Simulation summary

At the r2SCAN meta-GGA level, hexagonal Pt3 Sr1 Zn2 [P6/mmm] shows a density of states within about 0.2 eV of the Fermi energy of 0.331 states/eV per atom, an intraband plasma frequency ω_p (isotropic average) of 5.436 eV, an unscreened plasma energy in the basal plane of 3.922 eV, an intraband plasma energy for polarisation parallel to the c axis of 7.609 eV, a bulk resistivity × MFP, directional mean of 13.73 10⁻¹⁶ Ω m² and a basal-plane ρλ of 21.34 10⁻¹⁶ Ω m². At the r²SCAN+SOC level, In2PtAg [P4/mmm] (remark: doubtful) shows a mean carrier speed at the Fermi energy of 8.607 10⁵ m/s. At the DFT (PBEsol) level, monoclinic Pb5 Sr1 Te6 [C2/m] (at a pressure of 3 GPa) (remark: doubtful) shows a static ε_r of 65.1. According to Stillinger-Weber (force field), zinc-blende ZnSe [F-43m] (-1.5% uniaxial strain along [001]) has an E(ε) − E(0) of 0.970 meV atom⁻¹ and a uniaxial tensile stress (negative in compression) of -0.903 GPa. At the rVV10 level, monoclinic I2 O2 Pb2 Sr1 [C2/m] shows a softest optical mode frequency at q = 0 (negative if unstable) of 40.34 cm-1. When CoTiO3 (R-3) is measured, the highest zone-centre phonon is 693 cm⁻¹ (ilmenite, single crystal, 300 K, polarized Raman scattering). At the PET-OMat-S (machine-learned potential) level, ilmenite cobalt(II) titanate (remark: without LO-TO splitting) shows a highest-frequency Γ mode without LO–TO splitting of 669 cm-1. In experiments on LaNbO4 (C2/c), the refractive index is 2.2 (at 589 nm, greatest principal value). According to r2SCAN meta-GGA, monoclinic LaNbO4 (lanthanum niobate) [P21/c] has a softest optical mode frequency at q = 0 (negative if unstable) of -189.7 cm-1, a ⟨ε_∞⟩ of 5.175 and a n_avg (long-wavelength limit, mean over directions) of 2.275. Experiment gives unstrained FeCo2Ga (Fm-3m) a volume of 11.80 Å³/atom (diffraction). At the SCAN+rVV10 level, Heusler FeCo2Ga (uniaxial strain ∥ [111]: -0.75%) shows a mean atomic volume of 11.1 Å3/atom. At the HSE06 hybrid DFT level, orthorhombic Cu1 Si1 Zn2 [Pmm2] (keeping the CuZn2Al lattice) shows a density of states within about 0.2 eV of the Fermi energy of 0.303 states/eV per atom. When unstrained AgIn2 (I4/mcm) is measured, the volume is 22.17 Å³/atom (diffraction). According to TM, phi-AgIn2 [I4/mcm] (-4.5% equibiaxial strain in (110)) has a mean atomic volume of 20.7 Å3/atom. At the HISS level, cubic Cd1 Hg1 Ni1 Rh1 [F-43m] shows a mean atomic volume of 15.6 Å3/atom. According to SevenNet-l3i5 (machine-learned potential), cubic Mo1 Nb1 Ru1 Ti1 [F-43m] has a G_H of 34.54 GPa, a polycrystalline Young's modulus (Hill) of 98.18 GPa, a C11 of 260.6 GPa, a C12 of 181.8 GPa, a C44 of 31.61 GPa and a ν (Hill average) of 0.421. At the DFT-LDA level, hexagonal S1 Te1 Ti1 [P63mc] shows a density of states within about 0.2 eV of the Fermi energy of 0.484 states/eV per atom. At the r2SCAN meta-GGA level, hexagonal Cu1 Ge1 Y1 [P63mc] (keeping the CuYSn lattice) shows a softest optical mode frequency at q = 0 (negative if unstable) of 76.48 cm-1. At the DFT (PBEsol) level, tetragonal Cu2 Ir1 Zn1 [I4/mmm] shows a density of states within about 0.2 eV of the Fermi energy of 0.605 states/eV per atom, a mean carrier speed at the Fermi energy of 3.957 10⁵ m/s, a G_H of 54.19 GPa, a polycrystalline Young's modulus (Hill) of 149.0 GPa, a C11 of 239.7 GPa and a C12 of 175.1 GPa. At the r2SCAN meta-GGA level, orthorhombic Au2 Ba1 In1 S4 [I222] shows a cell parameter a of 6.779 Å, a b of 7.156 Å, a cell parameter along the c axis of 8.181 Å, a mass density of 6.479 g/cm^3 and an average nearest-neighbour interatomic distance of 2.492 Å. According to HISS, tetragonal Hg1 In2 La1 Si1 [I4mm] has a mean atomic volume of 24.5 Å3/atom. At the DFT (PBEsol) level, monoclinic CaHfO3 (calcium hafnate) [C2/m] shows a softest optical mode frequency at q = 0 (negative if unstable) of 111.7 cm-1, a ⟨ε_∞⟩ of 3.950 and a n_avg (long-wavelength limit, mean over directions) of 1.987. According to DFT-LDA, monoclinic Cs1 K1 O4 P2 [C2] has a mean atomic volume of 17.7 Å3/atom. According to r2SCAN meta-GGA, monoclinic Cs1 Se4 Te1 Tl1 [Cm] has a mean atomic volume of 33.9 Å3/atom. According to PET-OMAD-S (machine-learned potential), tetragonal As1 Ba1 P1 Rh2 [I4mm] has a C44 of 35.04 GPa, a ν (Hill average) of 0.282, a polycrystalline longitudinal sound velocity of 4.314 km s⁻¹, a transverse sound velocity v_t of the polycrystalline aggregate of 2.376 km s⁻¹ and an elastic Debye temperature θ_D of 290.7 K. According to optB88-vdW, LaHf2Al4 [I4/mmm] (on the lattice of LaNb2Al4) has a density of states within about 0.2 eV of the Fermi energy of 0.865 states/eV per atom. At the r2SCAN meta-GGA level, cubic BiTe (bismuth monotelluride) [Fm-3m] (keeping the InTe lattice) shows an average nearest-neighbour interatomic distance of 3.116 Å and an average Bi-site bond length (6 nearest neighbors) of 3.116 Å. At the r2SCAN meta-GGA level, triclinic Ag1 K1 Mg1 S1 Se1 [P-1] shows a softest optical mode frequency at q = 0 (negative if unstable) of 19.17 cm-1, a ⟨ε_∞⟩ of 4.164 and a n_avg (long-wavelength limit, mean over directions) of 2.041. At the DFT (PBEsol) level, tetragonal Pt1 Ru1 W2 [P4/mmm] shows an E_form of -0.18 eV atom⁻¹. According to PET-OMat-S (machine-learned potential), trigonal Al1 Ga2 N4 Sc1 [P3m1] (-4.5% equibiaxial strain in (0001)) has an E(ε) − E(0) of 58.62 meV atom⁻¹ and a half-trace of the in-plane stress tensor (compression negative) of -18.23 GPa. At the r2SCAN meta-GGA level, rhombohedral Al3 Ga1 Nb2 [R-3m] (at a pressure of 9 GPa) shows a density of states within about 0.2 eV of the Fermi energy of 0.511 states/eV per atom. In the lab, BP (F-43m) shows a smallest direct gap of 4.25 eV (film, photo- and electroreflectance). According to HSE06 hybrid DFT, wurtzite BP [P63mc] (+3% uniaxial strain along [11-20], other dimensions held) has a calculated E_g (direct) of 3.300 eV. At the r2SCAN meta-GGA level, orthorhombic Al4 As3 N1 [Amm2] (+1% equibiaxial strain in (010)) (remark: doubtful: the average over energy may be far from the value at the Fermi level itself, and can even change the other way) shows a density of states within about 0.2 eV of the Fermi energy of 0.078 states/eV per atom. At the HSE06 hybrid DFT level, cubic In1 O1 Y3 [Pm-3m] shows a density of states within about 0.4 eV of the Fermi energy of 0.547 states/eV per atom. At the r2SCAN meta-GGA level, tetragonal Ag2 Cl4 Zn1 [I-42m] shows an elastic Debye temperature θ_D of 78.31 K. According to HSE06 hybrid DFT, tetragonal Nb1 Ru1 Si1 [I4mm] (remark: doubtful: it includes the strain energy of another functional's geometry) has an E_form of -0.67 eV atom⁻¹.